Computed values

With DFT (PBEsol), we obtain for KLiTlSb in R3m, #160 a calculated minimum direct band gap of 1.026 eV.
Calculations on La4Y6Pd3Pt in P1 with DFT (PBEsol) yield an electronic density of states near the Fermi level (within about 0.4 eV) of 1.153 states/eV per atom and a mixing enthalpy with respect to C2/m La2Y3Pt2 and C2/m La2Y3Pd2 of -0.365 meV/atom.
Calculations on a neutral Sn vacancy defect (site 1 of 5) in ordered SnS1.2Se0.8 in P3m1, #156 (45-atom host supercell) with r2SCAN meta-GGA yield a calculated max. energy gap near E_F of 0.336 eV and a calculated energy separation between the highest filled and lowest empty states of 0.336 eV. Measurements on undoped SnS1.2Se0.8 (alloy, P-3m1) find a band gap of 1.71 eV (300 K, piezoreflectance).
With DFT (PBEsol), we obtain for Zn substituting for Mn in MnAu5Al in P4/mmm (1 in 4) a substitution energy E_sub of -0.5 eV.
Calculations on a Sb atom occupying a Bi lattice site in MnBiSe2I in C2/m, #12 (1/6 substitution) with PBEsol+DMFT (remark: not the ground state) yield a largest screened d-shell local moment in the paramagnetic phase of 4.842 μB and a largest instantaneous d-electron local moment of 4.858 μB.
Calculations on a neutral Zr vacancy defect (site 3 of 3) in ordered Zr0.75Ti0.25Se0.25Te1.75 in P3m1, #156 (36-atom simulation cell, with respect to the elemental phases) with GAM (remark: doubtful: it includes the strain energy of another functional's geometry) yield a formation energy E_f of 3.1 eV.
Calculations on a Fe atom occupying an Ir lattice site (4-fold site) in Sr2MgIr3Sb4 in C222, #21 (1/9 substitution) with r2SCAN meta-GGA yield an electronic density of states near the Fermi level (within about 0.4 eV) of 0.434 states/eV per atom, a spin polarization near the Fermi level of -6.00 %, a total spin moment m_s of the cell of 3.26 μB and a largest atomic spin magnetic moment of 3.106 μB.
With DFT (PBEsol), we obtain for an InGaBP3(010) slab in Cm, #8 (7.3 Å thick film) an ionization potential (IP) of 5.2 eV.
Calculations on a neutral As-on-Al antisite defect (site 5 of 5) in ordered AlAs0.6Sb0.4 in R3m, #160 (40-atom simulation cell, with respect to the elemental phases) with optB88-vdW (remark: doubtful: it includes the strain energy of another functional's geometry) yield a formation energy E_f of 2.2 eV.
With r2SCAN meta-GGA, we obtain for an ordered Ge0.25Si0.75(110) slab in I-42d, #122 (3.9 Å thick hydrogen-passivated film) a calculated minimum direct band gap of 2.390 eV.
Calculations on a neutral Y vacancy in NaYP2S6 in P-1 (40-atom cell, from the pure elements) with DFT (PBEsol) yield a formation energy E_f of 8.3 eV.
Calculations on a ZrGe(010) slab in Cmcm, #63 (10.1 Å thick film) with HSEsol+SOC yield a calculated VBM–CBM gap of 0.0 eV. When bulk ZrGe (Pnma) is measured, the band gap is 0 eV (metallic, no gap).
Calculations on a Ti4CoBi2(101) slab in I4/mcm, #140 (4.4 Å thick film) with DFT (PBEsol) yield a workfunction of 4.1 eV.
Calculations on a Sr atom occupying a Rb lattice site in RbK2Bi in Fm-3m, #225 (1/8 substitution) with HSE06 hybrid DFT yield a calculated max. energy gap near E_F of 0.287 eV and a largest atomic spin magnetic moment of 0.060 μB.
Calculations on the (11-20) surface of Fe2CoNi in R3m (6.2 Å film) with HSE06 hybrid DFT (remark: doubtful: it includes the strain energy of another functional's geometry) yield a specific surface energy of 1.7 J/m^2.
Calculations on ordered Ta0.25Nb0.75W0.75Mo0.25 in R3m, #160 with r2SCAN meta-GGA yield an electronic density of states near the Fermi level (within about 0.4 eV) of 0.717 states/eV per atom.